First-principles data

At the HSE level, TiAu2 [P6/mmm] shows a computed band gap E_g of 0.00 eV.

According to N12-SX, Nb2Ir2SiGe [P-6m2] has a computed band gap E_g of 0.00 eV.

According to HSE, TiGeO4 [I4_1/a] has a computed band gap E_g of 4.28 eV.

At the mTASK level, Sr3Pb3N2Bi2 [P-6m2] ((1+1) SL) (remark: doubtful: so small a gap may close between the k-points) shows a computed band gap E_g of 0.08 eV.

At the HSE06+D3 level, TiBr2I2 [Cmmm] shows a computed band gap E_g of 1.28 eV.

According to HSE, a freestanding sheet of SnAt2 (bilayer, 180° twist, At on top of Sn) has a computed band gap E_g of 1.95 eV.

At the rSCAN level, chalcopyrite CuBS2 shows a computed band gap E_g of 1.96 eV. In experiments on it, the band gap is 3.61 eV (powder, UV-Vis diffuse reflectance).

According to vdW-DF2, CuAuAgIn [Pmm2] ((1+1) SL) has a computed band gap E_g of 0.00 eV.

According to GGA-PBEsol, Mo2B3 [Cmcm] has a computed band gap E_g of 0.00 eV.

At the GGA-PBEsol level, Ca2HfTiSb4 [P2_1/m] ((2+2) SL) shows a computed band gap E_g of 0.00 eV.

According to SCAN+rVV10, YTaO4 [Cmc2_1] has a computed band gap E_g of 4.05 eV. Measurements on YTaO4 (phase not stated) find an optical gap of 5.1 eV (undoped, absorption and luminescence spectra).

According to r2SCAN+SOC, NbW2Al [P4/mmm] has a computed band gap E_g of 0.00 eV.

At the GGA-PBEsol level, LiCa2CuO4 [P4/mmm] (remark: doubtful: two programs disagree under PBEsol) shows a computed band gap E_g of 0.19 eV.

At the r²SCAN level, Sc3C [R-3m] shows a computed band gap E_g of 0.00 eV.

At the HSE level, AgAuAl2 [Pm] ((3+3) SL) shows a computed band gap E_g of 0.00 eV.

According to GGA-PBEsol, BaSrMgZnN [Pmmm] ((1+1) SL) has a computed band gap E_g of 0.00 eV.

According to HSE, Ru2Co2Cu2AlGa [P4mm] ((1+1) SL) has a computed band gap E_g of 0.00 eV.

According to r²SCAN, KBiSTe [P2_1/m] has a computed band gap E_g of 1.44 eV.

According to GGA-PBEsol, In [R-3m] has a computed band gap E_g of 0.00 eV. As measured, In (I4/mmm) has a band gap of 0 eV (a metal, no gap).

According to HSE, Ti4CdAu [P4/mmm] ((1+1) SL) has a computed band gap E_g of 0.00 eV.

At the HLE16 level, HfAuGa [F-43m] shows a computed band gap E_g of 0.56 eV.

At the GGA-PBEsol level, TlRbLi2Se2 [P4mm] shows a computed band gap E_g of 1.54 eV.

At the HISS level, FeCo2Zn [Fm-3m] shows a computed band gap E_g of 0.00 eV.

At the HSE level, Zn2SeS [P-4m2] (3 + 3 superlattice) shows a computed band gap E_g of 2.64 eV.